First-principles data

zinc-blende AlP by DFT-LDA -> theoretical band gap 1.41 eV [measured: band gap = 2.45 eV (300 K, indirect absorption edge)]
zinc-blende BeS by HSE06@PBE -> theoretical band gap 4.07 eV [measured: band gap = 5.5 eV]
trigonal GaBPSb (P3m1), +4.5% biaxial strain in (0001), no Poisson relaxation by PBE0@PBE -> theoretical band gap 1.48 eV
wurtzite ZnO (P63mc) by GLLB-SC -> theoretical band gap 2.32 eV [measured: band gap = 3.2 eV (wurtzite)]
MgGeN2 (P3m1) by GW (G₀W₀@PBE) -> theoretical band gap 1.22 eV [measured: MgGeN2 (Pna21): band gap = 4.28 eV (film, optical transmittance)]
tetragonal CuInO<sub>2</sub> (I-42d) by AM05 -> theoretical band gap 0.00 eV
trigonal Li<sub>2</sub>ZrN<sub>2</sub> (P-3m1) by DFT-LDA -> theoretical band gap 1.69 eV
wurtzite GaN (P6<sub>3</sub>mc) by HSE06@PBE -> theoretical band gap 3.21 eV [measured: band gap = 3.45 eV (hexagonal)]
hexagonal Li3Sb (P63/mmc) by GW (G₀W₀@PBE) -> theoretical band gap 1.14 eV [measured: band gap = 1.0 eV (hexagonal, n-type photocathode)]
rhombohedral AlBNAs (R3m), (10-10)-plane biaxial strain: +0.8% by r2SCAN meta-GGA -> theoretical band gap 0.51 eV
zinc-blende BP by HSE06@PBE -> theoretical band gap 1.97 eV [measured: band gap = 2.0 eV (adamantine, 300 K)]
monoclinic ZrO2 (P21/c) by HSE06@PBE -> theoretical band gap 5.58 eV [measured: band gap = 5.5 eV]
w-InN, under 20 GPa by LDA (VWN) (remark: doubtful: the gap is so narrow that the bands may be crossed or inverted) -> theoretical band gap 0.14 eV [measured: InN (P63mc) at ambient pressure: band gap = 0.7 eV (300 K, direct)]
wurtzite SiC, (11-20)-plane biaxial strain: -0.8% by GW (G₀W₀@PBEsol) -> theoretical band gap 3.11 eV [measured: unstrained SiC (2H, P63mc): band gap = 3.3 eV (298 K, indirect, approximate)]
rhombohedral B<sub>6</sub>P (R-3m), (0001)-plane biaxial strain: +1.2% by HSE06@PBE -> theoretical band gap 3.21 eV [measured: unstrained B6P (boron carbide type, R-3m): band gap = 3.3 eV (300 K, indirect, E perpendicular to c, optical absorption)]
hexagonal BeF<sub>2</sub> (P6<sub>2</sub>22) by HSE06@PBE -> theoretical band gap 10.40 eV
half-Heusler HfPtGe (F-43m), (110)-plane biaxial strain: +2% by HSE06@PBE -> theoretical band gap 1.08 eV
rhombohedral HfNbC<sub>2</sub> (R-3m), fixed HfZrC<sub>2</sub> cell by DFT (PBEsol) -> theoretical band gap 0.00 eV
wurtzite SiGe (P63mc) by r2SCAN meta-GGA -> theoretical band gap 0.66 eV [measured: Si0.5Ge0.5 (alloy, amorphous): optical gap = 1.43 eV (film, hydrogenated a-Si,Ge:H, about 50 at.% Ge, magnetron sputtered, Tauc plot)]
rhombohedral ordered In<sub>0.5</sub>Ga<sub>0.5</sub>N (R-3m) by revPBE -> theoretical band gap 0.69 eV [measured: In0.5Ga0.5N (alloy, wurtzite, P63mc): band gap = 1.75 eV (film, 295 K, optical absorption)]
wurtzite BeSe (P6<sub>3</sub>mc) by r2SCAN meta-GGA -> theoretical band gap 3.72 eV [measured: BeSe (F-43m): band gap = 4.2 eV]
trigonal SbAlP<sub>2</sub> (P3m1) by WC -> theoretical band gap 0.00 eV
tetragonal B<sub>2</sub>PSb (P-4m2) by PBEsol0 -> theoretical band gap 1.94 eV
rock-salt CaS (Fm-3m) by GW (G₀W₀@PBE) -> theoretical band gap 4.04 eV [measured: band gap = 4.4 eV (indirect)]